| Crystal | Symmetry | Theory | Remark | Heat of formation [eV/atom] | experimental value |
|---|---|---|---|---|---|
| tetragonal YNi₂B₂C | I4/mmm, No. 139 | GGA-PBEsol | - | -0.56 | - |
| karrooite (MgTi2O5) | Cmcm | PW91 | doubtful: it includes the strain energy of another functional's geometry | -3.11 | formation enthalpy -2508 kJ/mol, or -3.249 eV/atom (powder, 298 K, quoted from thermochemical tables) |
| FeCu | P4/mmm | MACE-MPA-0 (machine-learned potential) | - | 0.15 | FeCu (alloy, Fm-3m): formation enthalpy 25.99 kJ/mol (DSC heat of decomposition into Fe and Cu) |
| orthorhombic ordered Mg₀.₇₅Zn₀.₂₅O | Pmmm, No. 47 | r²SCAN | - | -2.61 | - |
| Ta3Nb3CN5 | P4mm | GGA-PBE | doubtful: it includes the strain energy of another functional's geometry | -1.06 | - |
| Bi4SeS4Te | Cm | GGA-PBE | doubtful: it includes the strain energy of another functional's geometry | -0.28 | - |
| ZrMoTe8 | P422 | AM05 | doubtful: it includes the strain energy of another functional's geometry | -0.36 | - |
| monoclinic hafnium vanadium selenide HfVSe₄ | C2/m, No. 12 | PET-OMat-S (machine-learned potential) | doubtful: it includes the strain energy of another functional's geometry | -0.96 | - |
| hexagonal hafnium tungsten nitride HfWN₂ | P6̄m2, No. 187 | LDA | doubtful: it includes the strain energy of another functional's geometry | -1.15 | - |
| ThCr2Si2-type BaNi₂As₂ | - | GGA-PBEsol | doubtful: it includes the strain energy of another functional's geometry | -0.66 | - |
| monoclinic In₃Sb₃SeS₈ | Cm, No. 8 | MS2 | doubtful: it includes the strain energy of another functional's geometry | -0.40 | - |
| chalcopyrite CuGaSe₂ | - | GGA-PBE | - | -0.49 | formation enthalpy -0.8203 eV/atom |